Simulation summary

Compound; Space group; Case; Functional; Remark; Result; observed
GeSi2; P3m1; neutral silicon vacancy (site 5 of 8), 48-atom supercell; DFT-LDA; -; "mean outward shift of the defect site's first shell of neighbours -0.527 Å; largest shift of a host atom 1.756 Å"; -
GeC3; P-4m2; -; MACE-MPA-0 (machine-learned potential); -; "shear modulus (Hill average) 157.2 GPa; Young's modulus (Hill average) 376.4 GPa; Poisson's ratio (Hill average) 0.197; longitudinal speed of sound in a polycrystal 8.987 km/s; transverse speed of sound in a polycrystal 5.520 km/s; elastic Debye temperature 880.4 K"; -
vanadium silicide VSi2; -; (0001)-cut slab, ~8 Å thick, outermost V replaced by Nb; revPBE; -; density of states within about 0.2 eV of the Fermi level 0.746 states/eV per atom; -
bronze-phase TiO2; -; -; r2SCAN meta-GGA; -; calculated smallest direct gap 3.393 eV; TiO2 (anatase, I41/amd): smallest direct gap = 3.5 eV
Ga2AlP2As; Imm2; neutral antisite arsenic on the gallium sublattice (next to 4 P), pure-element reservoirs, 30-atom supercell; DFT (PBEsol); -; formation energy 2.30 eV; -
Fe4Ni intermetallic; I4/m; (1 1 0) surface plane, slab thickness = 4.4 Å; MACE-MPA-0 (machine-learned potential); -; surface energy 2.53 J/m2; -
HInO2 (1 0 0) surface; Pmn2_1; slab thickness = 9.9 Å; DFT (PBEsol); -; calculated band gap 1.66 eV; HInO2 (Pmn21): optical gap = 3.7 eV (at an unstated temperature, by diffuse reflectance, on a powder)
3R-MoS2; R3m; isolated sheet, 3 ML; HSE06@PBE; -; calculated band gap 1.62 eV; -
R-MnO2 (0 0 1) surface; -; slab thickness = 4.6 Å; PW91; not the ground state; ionization energy 6.39 eV; -
TiGePTe2; R3m; isolated sheet, 3 ML; PBE+D3(BJ); doubtful; work function 4.85 eV; -
ZrCl; R-3m; sheet, 2 layers; LDA (VWN); doubtful; density of states within about 0.2 eV of the Fermi level 0.248 states/eV per atom; -
Pt2Mo-type VNi2 (0 0 1) surface; Immm; slab thickness = 11.3 Å; DFT (PBEsol); -; surface energy 3.08 J/m2; -
Ca2CuO2Cl2; I4/mmm; (100) surface, 9.6 Å film; DFT (PBEsol); -; work function 4.53 eV; -
gallium aluminum indium nitride Ga6AlInN8; Cm; -; DFT (PBEsol); -; volume 11.7 Å³/atom; -
BaAgBi; P63/mmc; Rb substituting for Ba, 1 in 8; DFT (PBEsol); -; substitution energy 1.67 eV; -
monoclinic HfO2; -; neutral hafnium self-interstitial, Hf-rich limit, 24-atom supercell; PBE+rVV10L; doubtful: it includes the strain energy of another functional's geometry; formation energy 5.74 eV; -
zinc manganese selenide ZnMn2Se4; I4_1/amd; -; DFT (PBE); -; "lattice constant a 7.569 Å; lattice constant c 10.65 Å"; -
lutetium fluoride LuF3; P-3c1; (0001) surface plane, slab thickness = 10.3 Å; DFT (PBEsol); -; calculated band gap 6.91 eV; -
BAs; P-6m2; sheet, 2 layers; vdW-DF2; doubtful; electron affinity 4.38 eV; -
diamond cubic Si (0 0 1) surface; -; 13.7 Å layer with hydrogen surface passivation; WC; doubtful: it includes the strain energy of another functional's geometry; surface energy relative to the bulk and H2 molecules 0.479 J/m²; -
iridium zinc boride Ir2ZnB2; I4/mmm; -; DFT (PBEsol); -; "lattice constant a 2.962 Å; lattice constant c 12.56 Å; density 14.21 g/cm³; mean distance to the nearest neighbour 2.221 Å; shortest distance between two atoms 2.094 Å"; a = 2.963, c = 12.621 Å (diffraction)
Nb2W3Mo2 intermetallic; C2/m; (1 0 0) surface plane, slab thickness = 9.9 Å; DFT (PBE); doubtful: it includes the strain energy of another functional's geometry; surface energy 3.23 J/m2; -
SrCH2O3Cl; C2/m; -; MACE-MPA-0 (machine-learned potential); -; "shear modulus (Hill average) 14.30 GPa; Young's modulus (Hill average) 37.14 GPa; highest zone-centre vibration of the computed cell 3299 cm⁻¹; Poisson's ratio (Hill average) 0.299; longitudinal speed of sound in a polycrystal 4.299 km/s; transverse speed of sound in a polycrystal 2.303 km/s"; -
tin silicide SnSi3; P-4m2; arsenic atom occupying a tin lattice site, 1 of 8 replaced; r2SCAN meta-GGA; -; substitution energy 0.20 eV; -